DFT results

bcc Fe (Im-3m) / DFT (r2SCAN) / C44 96.70 GPa / highest spin moment of any atom 2.704 μ_B / Poisson's ratio (Voigt–Reuss–Hill average) 0.340 / v_L (polycrystal) 5.752 km/s / transverse sound velocity v_t of the polycrystalline aggregate 2.829 km/s / Debye temperature derived from elastic moduli 416.3 K [experimental value: C44 = 116 GPa (bcc, 250 K), ordered moment = 2.22 μB (bcc, for Fe, polarised neutron diffraction), Poisson's ratio = 0.29 (polycrystal, 295 K), longitudinal speed of sound = 5957 m/s (293 K), transverse speed of sound = 3.24 km/s (polycrystal, 295 K), Debye temperature = 467 K (α, bcc)]
Ga3PAsSb (P3m1) / PET-OMAD-S (machine-learned potential) / C44 31.04 GPa
InGaS3 (#161) / DFT (PBEsol) / C44 19.57 GPa / Poisson's ratio (Voigt–Reuss–Hill average) 0.358 / v_L (polycrystal) 5.125 km/s / transverse sound velocity v_t of the polycrystalline aggregate 2.408 km/s / Debye temperature derived from elastic moduli 297.8 K
InAlO3 (#161) / SevenNet-0 (machine-learned potential) / C44 71.96 GPa / Γ-point frequency of the computational cell's topmost phonon branch 649.2 cm^-1 / Poisson's ratio (Voigt–Reuss–Hill average) 0.284 / v_L (polycrystal) 6.722 km/s / transverse sound velocity v_t of the polycrystalline aggregate 3.692 km/s / Debye temperature derived from elastic moduli 558.5 K
In5As4Sb (I-4m2) / PET-MAD-S 1.6+D3(BJ) (machine-learned potential) / C44 32.52 GPa / Poisson's ratio (Voigt–Reuss–Hill average) 0.312 / calculated Vickers hardness (empirical relation) 3.530 GPa / v_L (polycrystal) 3.890 km/s / transverse sound velocity v_t of the polycrystalline aggregate 2.032 km/s / Debye temperature derived from elastic moduli 219.8 K
SnSi5 (#156) / PET-OMAD-S (machine-learned potential) / C44 32.33 GPa / Poisson's ratio (Voigt–Reuss–Hill average) 0.285 / calculated Vickers hardness (empirical relation) 5.731 GPa / v_L (polycrystal) 6.244 km/s / transverse sound velocity v_t of the polycrystalline aggregate 3.424 km/s / Debye temperature derived from elastic moduli 404.7 K
Sr5Si2Se (#123) / PET-MAD-S 1.6 (machine-learned potential) / C44 21.56 GPa / Poisson's ratio (Voigt–Reuss–Hill average) 0.358
Fe2AsI (P-6m2) / MACE-MPA-0 (machine-learned potential) / C44 14.12 GPa / Poisson's ratio (Voigt–Reuss–Hill average) 0.309 / v_L (polycrystal) 3.371 km/s / transverse sound velocity v_t of the polycrystalline aggregate 1.773 km/s / Debye temperature derived from elastic moduli 220.2 K
Cd2Hg2ZnTe5 (#160) / Stillinger-Weber (force field) / C44 14.64 GPa
ordered Mg0.5Zn0.5Se (#156) / PET-MAD-S 1.6 (machine-learned potential) / C44 17.62 GPa
Zn3CdCl8 (R-3m) / PET-OMat-S+D3(BJ) (machine-learned potential) / C44 4.93 GPa / Poisson's ratio (Voigt–Reuss–Hill average) 0.302
ordered NiGe0.5Si0.5 (#25) / MACE-MPA-0 (machine-learned potential) / C44 75.00 GPa / Poisson's ratio (Voigt–Reuss–Hill average) 0.344